DFT results

Compound, Symmetry, Case, Method, Remark, Volume [Å³/atom], observed
rock-salt LaSb, "Fm-3m, No. 225", under 2 GPa pressure, PET-OMAD-S (machine-learned potential), -, 33.0, LaSb (Fm-3m) at ambient pressure: volume = 33.93 Å³/atom (diffraction)
K2ZnHgBr6, P4/mmm, at 4.5 GPa, PBEsol, -, 27.4, -
AlIn2P2As, "P3m1, No. 156", -, GFN1-xTB (tight binding), -, 24.8, -
HgZn2SeTe2, P3m1, -, PBEsol, -, 28.2, -
Pd5Pt3, "Cmm2, No. 35", -1% biaxial strain parallel to (001), EAM (force field), -, 14.6, -
PbSnS2, P4mm, -, rev-vdW-DF2, -, 25.4, -
Ni, "I4/mmm, No. 139", under 4 GPa pressure, LDA, -, 10.0, "Ni (Fm-3m) at ambient pressure: volume = 10.94 Å³/atom (293 K, diffraction)"
vacancy-ordered double perovskite TiK2Cl6, "Fm-3m, No. 225", -, WC, -, 25.8, volume = 26.08 Å³/atom (diffraction)
W2Sn2S3Se5, P3m1, at 6 GPa, PBE+D3(BJ), -, 19.2, -
Sn, "P4/nmm, No. 129", -2% uniaxial strain parallel to [001], LAK, -, 30.6, "unstrained Sn (I41/amd): volume = 27.06 Å³/atom (298 K, diffraction)"
CuInO, "Cmme, No. 67", -, PBEsol, doubtful, 17.0, -
ordered AlP0.5As0.5, "Pm, No. 6", -, GFN1-xTB (tight binding), -, 21.4, -
VTi3S8, "P2/m, No. 10", -, PBE+D3(BJ), -, 17.4, -
ordered Sn0.2Si0.8C, "R3m, No. 160", -, PBE, -, 11.6, -
ordered Sc0.5Ga0.5N, "P4/mmm, No. 123", -, r2SCAN, -, 10.6, -
Au5Pd3, "P4mm, No. 99", -, PBE, -, 16.9, -